| crystal | space group | system | functional | remark | calculated energy gap [eV] | measured |
|---|---|---|---|---|---|---|
| Sn₂GeSi | P4̄m2 | - | TPSS | - | 0.0 | - |
| Al₂GaInN₄ | Pm | [100] axis strained uniaxially by +1.5% | GLLB-SC | - | 2.8 | - |
| VZrHfN₃ | P3m1 | under biaxial strain of -1.6% in the (0001) plane | revTPSS | doubtful | 0.0 | - |
| Ga3Al3P4As2 | Pmm2 | +1% uniaxial strain along [010] | HSE06@PBE | - | 2.1 | - |
| MgSnZn2O4 | Cm | +4.5% uniaxial strain along [001] | GLLB-SC | - | 2.3 | - |
| SnHfPb₂O₆ | P4mm | - | HSE06@PBE | - | 3.5 | - |
| MoWTeSe₃ | P1 | - | GLLB-SC | - | 1.3 | - |
| CuNi₂Ru | R3m | - | PBE+D2 | - | 0.0 | - |
| Ag₃PO₄ | C2/c | +2% (010) biaxial strain, out-of-plane dimension fixed | DFT (LDA) | - | 0.4 | - |
| GaIn₂P₃ | P3m1 | +1.5% (0001) biaxial strain, out-of-plane dimension fixed | HSE06@PBE | - | 1.2 | - |
| Al2SSe2 | P3m1 | at 3 GPa | B3PW91 | - | 1.3 | - |
| HfZrC₂ | Pmmn | in the unit cell of ZrTiC₂ | TPSS | - | 0.0 | - |
| BiPTa₂O₄S₄ | - | atomically thin sheet | hybrid DFT (HSE06) | - | 3.3 | - |
| BiSb3Se2Te4 | - | sheet | HSE06@PBE | - | 1.0 | - |
| CuNiRu | P3m1 | in the unit cell of CoNiCu | DFT (r2SCAN) | - | 0.0 | - |
| B₂AlSb₃ | Imm2 | - | DFT-PBEsol | doubtful: the gap is so narrow that the bands may be crossed or inverted | 0.1 | - |
| Zn₄CdMgO₆ | P3m1 | [11̄00] axis strained uniaxially by +0.5% | DFT-PBEsol | - | 0.3 | - |
| Y2AlGaO6 | R3 | - | HSE06@PBE | - | 5.1 | - |
| TiVO4 | Pc | - | DFT (LDA) | - | 0.0 | - |
| PbO | P4₂/mmc | - | hybrid DFT (HSE06) | - | 0.0 | PbO (litharge (α, tetragonal), P4/nmm): band gap = 1.9 eV |
| Pb2ZrSnO6 | Pmm2 | +0.75% uniaxial strain along [100] | HSE06@PBE | doubtful: the k-points may have missed a band edge, or a crossing of bands | 3.9 | - |
| ZnCdTe₂ | P3m1 | - | DFT-PBE | - | 0.7 | - |
| alpha-InCuSe₂ | - | under an applied pressure of 2 GPa | DFT-PBE | - | 0.0 | InCuSe2 (I-42d) at ambient pressure: band gap = 1.03 eV |
| AlGaN₂ | P3m1 | ordered P3m1 structure with 50% unlike-atom pairs | HSE06@PBE | - | 4.0 | - |
| WMoS2Se2 | Pm | +3% uniaxial strain along [100] | PBE0 | - | 1.9 | WMoS2Se2 (alloy, P63/mmc): optical gap = 1.74 eV (nanostructure, UV-Vis absorbance) |
| Sb₃AsSe₃ | R3m | [11̄00] axis strained uniaxially by -2.4% | hybrid DFT (HSE06) | - | 1.2 | - |
| GaScCuO₄ | R3m | - | DFT-PBEsol | - | 0.0 | - |
| ScZnInO4 | R3m | +1.5% biaxial strain in the (11-20) plane | DFT (LDA) | - | 1.6 | - |
| TaNb₂VC₄ | R3m | - | DFT-PBE | - | 0.0 | - |
| PbBaO₂ | Pma2 | - | DFT-PBEsol | - | 1.7 | - |
| NbPbLaKO₆ | F4̄3m | under an applied pressure of 2.5 GPa | DFT-PBEsol | - | 0.0 | - |
| SnPtTe4 | P2/m | - | LAK | - | 0.0 | - |